First-principles data

Calculations on FeCo2Sn (No. 123) with DFT (PBEsol) yield a mean atomic volume of 12.9 Å^3/atom.

With r2SCAN meta-GGA, we obtain for VMoNi8 (No. 83) (uniaxial strain ε = +0.8% along [100]) a mean atomic volume of 11.1 Å^3/atom.

Calculations on Mg6MnAs2 (No. 189) (uniaxial strain ε = -0.75% along [0001]) with DFT (PBEsol) yield a mean atomic volume of 19.6 Å^3/atom.

Calculations on ZrNbSi2 (P-6m2) (at 5 GPa) with r2SCAN meta-GGA yield a mean atomic volume of 17.5 Å^3/atom.

With HSE06 hybrid DFT, we obtain for NaCl-type neptunium monosulfide a mean atomic volume of 21.3 Å^3/atom.

With DFT (PBEsol), we obtain for Ta2Cr3C2N3 (P3m1) (-2.25% biaxial strain in the (0001) plane) a mean atomic volume of 8.9 Å^3/atom.

With DFT (PBEsol), we obtain for Mn2Sn (No. 189) a mean atomic volume of 15.8 Å^3/atom. Experimentally, Mn2Sn (P63/mmc) has a volume of 15.23 Å³/atom (diffraction).

With r2SCAN meta-GGA, we obtain for InAlBP3 (No. 44) a mean atomic volume of 18.8 Å^3/atom.

Calculations on PbCdSn2Se4 (No. 3) with DFT (PBEsol) yield a mean atomic volume of 25.9 Å^3/atom.

With r2SCAN meta-GGA, we obtain for YSc3Pd8Cu4 (No. 71) (uniaxial strain ε = +0.75% along [001]) a mean atomic volume of 15.7 Å^3/atom.

With EAM (force field), we obtain for FeCo6Pt7 (No. 12) (biaxial ε∥ = +3%, (001) plane) a mean atomic volume of 13.1 Å^3/atom.

Calculations on cubic perovskite AgNiF3 with HSE06 hybrid DFT yield a mean atomic volume of 12.6 Å^3/atom.

With SevenNet-l3i5+D3(BJ) (machine-learned potential), we obtain for F (fluorine) (No. 69) (at 6 GPa) a mean atomic volume of 9.5 Å^3/atom.

Calculations on CoSn4 (No. 125) with HISS yield a mean atomic volume of 21.7 Å^3/atom.

With PET-OMat-S (machine-learned potential), we obtain for Sc5SnTe4 (No. 87) a mean atomic volume of 25.7 Å^3/atom.

Calculations on InAt (No. 225) with WC yield a mean atomic volume of 40.3 Å^3/atom.

Calculations on PbSnZn2Se4 (No. 160) with DFT (PBEsol) yield a mean atomic volume of 22.5 Å^3/atom.

With rev-vdW-DF2, we obtain for Hf2Sn3Se10 (No. 12) (biaxial ε∥ = -1.5%, (001) plane) a mean atomic volume of 25.4 Å^3/atom.

Calculations on Cu2Te (Cmcm) (-1% biaxial strain in the (010) plane) with rVV10 yield a mean atomic volume of 20.1 Å^3/atom.

Calculations on WIr2Co (No. 40) with SevenNet-0 (machine-learned potential) yield a mean atomic volume of 13.9 Å^3/atom.

With HSE06 hybrid DFT, we obtain for Na2CN2 (disodium cyanamide) (No. 12) (biaxial ε∥ = -1%, (001) plane) a mean atomic volume of 13.0 Å^3/atom.

With DFT (PBEsol), we obtain for YAu2GaAl (No. 129) (biaxial ε∥ = +0.8%, (001) plane) a mean atomic volume of 19.4 Å^3/atom.

Calculations on YWAs3 (P21/m) (-1.5% biaxial strain in the (001) plane) with MACE-MPA-0 (machine-learned potential) yield a mean atomic volume of 29.9 Å^3/atom.

Calculations on Rb2MgH4 (I4/mmm) with r2SCAN meta-GGA yield a mean atomic volume of 17.3 Å^3/atom.

Calculations on Pb4CdS4Te (No. 87) with DFT (PBEsol) yield a mean atomic volume of 26.1 Å^3/atom.

With PET-OMAD-S (machine-learned potential), we obtain for ZrCuAl (No. 74) a mean atomic volume of 15.9 Å^3/atom.

Calculations on In5N2Sb3 (No. 44) (at 1 GPa) with r2SCAN meta-GGA yield a mean atomic volume of 23.2 Å^3/atom.

Calculations on CrNi2 (No. 69) with DFT (PBEsol) yield a mean atomic volume of 10.6 Å^3/atom.

With HSE06 hybrid DFT, we obtain for Na2AgTlF6 (No. 146) a mean atomic volume of 15.5 Å^3/atom.

Calculations on Cu5Al4 (I4/mmm) (-2% uniaxial strain along [100]) with EAM (force field) yield a mean atomic volume of 12.6 Å^3/atom.

With MS0, we obtain for Au2CuSb (P4/mmm) a mean atomic volume of 17.5 Å^3/atom.

With HSE06 hybrid DFT, we obtain for GeSi7 (R-3m) (+2.4% biaxial strain in the (0001) plane) a mean atomic volume of 22.4 Å^3/atom.